Computed values

## Bi2RuVO6 (P4/mmm), at 4 GPa
vdW-DF-C09 results
total magnetic moment per atom: 0.06 μ_B/atom

## B20 nickel monosilicide (P2_13)
PBE results
remark: without LO-TO splitting
maximum zone-center phonon frequency (no LO-TO splitting): 367 cm^-1
experimental value: NiSi (Pnma): highest zone-centre phonon 398 cm⁻¹ (film, Raman scattering at room temperature)

## ZrSe2 (zirconium diselenide) (I-42d)
PBE results
remark: without LO-TO splitting
maximum zone-center phonon frequency (no LO-TO splitting): 260 cm^-1

## Sb2Te3 (R-3m)
optB88-vdW results
remark: doubtful: so small a gap may close between the k-points
computed Eg: 0.06 eV
experimental value: band gap 0.2 eV (layered quintuple-layer structure, scanning tunneling spectroscopy)

## α-Sn (Fd-3m)
LDA results
atomic volume: 34.4 Å3/atom
experimental value: volume 34.19 Å³/atom (diffraction)

## zinc-blende Sn0.5Ge0.5
rev-vdW-DF2 results
remark: doubtful
average DOS within approximately ±0.2 eV of the Fermi level: 0.064 states/eV per atom

## CsCl-type mercuric telluride
r²SCAN results
average DOS within approximately ±0.2 eV of the Fermi level: 0.777 states/eV per atom
average band velocity magnitude at EF: 7.558 10⁵ m/s

## SrCd2As2 (P-3m1), on the lattice of SrCd2P2
PBEsol results
remark: without LO-TO splitting
maximum zone-center phonon frequency (no LO-TO splitting): 194 cm^-1